- RuLaGeO (P4/nmm, #129): r2SCAN+rVV10 states at the Fermi level 0.41 per eV per atom
- Al3Co (P6_3/mmc, #194): r2SCAN meta-GGA formation energy -0.37 eV/atom [experiment: Al3Co (phase not stated): formation enthalpy -36.4 kcal/mol (298 K)]
- FeCrF5 (P-1): r2SCAN+U energy above hull 33 meV/atom, density 3.79 g/cm³
- NpNa2K2S4 (C2/m, #12): r2SCAN+rVV10 field gradient Vzz (K) 2.70 ×10²¹ V/m², field gradient's asymmetry (K) 0.42, quadrupole coupling size (K) 3.94 MHz, highest NQR line (K) 2.03 MHz, field gradient Vzz (Na) -0.87 ×10²¹ V/m², field gradient's asymmetry (Na) 0.87
- Ga2Ir2Ta2Zr (R-3m, #166): r2SCAN meta-GGA bulk modulus 164 GPa
- Pd3Ba2P3 (Immm, #71): r2SCAN meta-GGA colour CIELAB (L*) 66, colour CIELAB (a*) 2, colour CIELAB (b*) -1, colour CIELAB (C*) 2
- Sn3AgLa3 (C2/m, #12): r2SCAN meta-GGA theoretical band gap 0.00 eV
- Sn3Ca4Sr3N2 (Cmmm, #65): r2SCAN meta-GGA interband ε2 (3 eV) 12, interband ε2 (5 eV) 5.2
- delafossite AgRhO2 (R-3m): GW (G0W0 from r2SCAN) theoretical band gap 1.47 eV [experiment: band gap 1.7 eV (powder, diffuse reflectance)]
- Sn6Ta6Y (P6/mmm, #191): r2SCAN meta-GGA theoretical band gap 0.00 eV
- Rh2CrS4 (P4_122, #91): r2SCAN meta-GGA mean Bader basin volume (Cr) 9.5 Å³, mean Bader basin volume (Rh) 16.3 Å³, mean Bader basin volume (S) 19.4 Å³
- Zn4Pt4Sr3 (Immm, #71): r2SCAN meta-GGA bulk modulus 78 GPa
- MoCu2Br6 (C2/m, #12): r2SCAN+U+rVV10 electrons per atom (filled shells, Cu 3d) 9.6, band centre from the Fermi level (filled shells, Cu 3d) -1.85 eV, electrons per atom (filled shells, Mo 4d) 4.6, band centre from the Fermi level (filled shells, Mo 4d) -3.40 eV, electrons per atom (filled shells, Br 4p) 5.4, band centre from the Fermi level (filled shells, Br 4p) -3.05 eV
- Bi2Pd15Sr2 (R-3m, #166): r2SCAN meta-GGA states at the Fermi level 0.96 per eV per atom
- AlGaIrRh (P4mm, #99), 193Ir Mössbauer spectrum: r2SCAN meta-GGA isomer shift against Ir metal (Ir) -0.87 mm/s
- PdMgGd (P-62m, #189): r2SCAN meta-GGA (remark: metallic, and in good metals electrons carry most of the heat) bulk over shear modulus 3.28, longitudinal sound speed 3.78 km/s, transverse sound speed 1.76 km/s, mean sound speed 1.98 km/s, Debye temperature 210 K, minimum lattice thermal conductivity 0.52 W/(m K)